crystal	symmetry	case	theory	remark	result	lab value
rhombohedral RuNi2Ge4	R-3m	-	BEEF-vdW	-	energy of formation -0.12 eV/atom	-
HfZrNiS4	Cm	+1% biaxial strain in the (001) plane	r2SCAN meta-GGA	-	longest distance from Hf to its first shell of neighbours 2.905 Å; strain normal to the (001) plane -0.545 %	-
hexagonal KLiSe	P-6m2	-	SevenNet-0 (machine-learned potential)	-	volume 26.5 Å³/atom	KLiSe (P4/nmm): volume 24.62 Å³/atom (diffraction)
monoclinic K5CuO4	C2/m	-	r²SCAN-L	doubtful	hole mass (harmonic mean over directions) 4.005 m_e	-
cubic MnNi7	Fm-3m	-	SevenNet-0 (machine-learned potential)	-	shear modulus (Hill average) 72.44 GPa; Young's modulus (Hill average) 194.8 GPa; elastic constant C11 271.5 GPa; elastic constant C12 177.3 GPa; elastic constant C44 96.67 GPa; Poisson's ratio (Hill average) 0.344	-
half-Heusler ZrCoAs	-	+1.2% (001) biaxial strain	SCAN0	-	volume 16.0 Å³/atom	-
trigonal ZrNbMo4	P-3m1	-	HSE06 hybrid DFT	-	calculated band gap 0.00 eV	-
monoclinic B5P2AsBi2	C2	-	DFT-LDA	-	calculated smallest direct gap 1.562 eV	-
rhombohedral AlGeTe2	R-3m	-	HSE06 hybrid DFT	-	volume 25.2 Å³/atom	-
monoclinic NaTlCdSe2	C2/m	-	GGA-PBEsol	-	bulk modulus 27 GPa	-
V2CSb	P63/mmc	-	DFT-LDA	-	density of states within about 0.2 eV of the Fermi level 1.015 states/eV per atom	-
tetragonal Ag2CoSiO4	I-42m	-	GGA-PBEsol	-	energy of formation -1.16 eV/atom	-
trigonal MgMn2P2	P-3m1	-	PBEsol+U+SOC	-	density of states within about 0.2 eV of the Fermi level 0.697 states/eV per atom; largest spin moment on one atom 1.080 μB; largest orbital moment on one atom, in size 0.002 μB	-
gallium(III) antimonide-I	-	applied [001]–[110] shear of +2.4%	PET-MAD-S 1.6 (machine-learned potential)	-	energy relative to the unstrained cell 1.954 meV/atom; shear stress 0.904 GPa	-
cubic InSnP	F-43m	-	PET-OMat-S (machine-learned potential)	-	volume 28.4 Å³/atom	-
C16 NiZr2	I4/mcm	-	LDA (VWN)	-	density of states within about 0.4 eV of the Fermi level 1.163 states/eV per atom	-